compound, space group, case, functional, remark, cell volume per atom [Å^3/atom], expt.
Ga1 Mg1, Pm-3m, -, MS-PBEl, -, 19.0, Ga1 Mg1 (I41/a): volume 19.16 Å³/atom (diffraction)
In3GaSe2S2, Cm, at 3 GPa, HSE06+D3(BJ), -, 21.4, -
Bi1 Sb1 Zr2, R3m, -2.25% uniaxial strain along [0001], r2SCAN, -, 25.7, -
ordered CdS0.4Se0.6, R-3m, -, r2SCAN, -, 21.9, -
ordered Ba0.25Ca0.75Si2, R32, -, r2SCAN, -, 22.5, -
TaAl, Cmmm, -, PET-OMAD-S (machine-learned potential), doubtful, 16.3, -
AuTlI2Br2, C2/c, -, r²SCAN+rVV10, -, 35.7, -
Ca1 La2 Mg1, P4/mmm, -, mBEEF, -, 36.4, -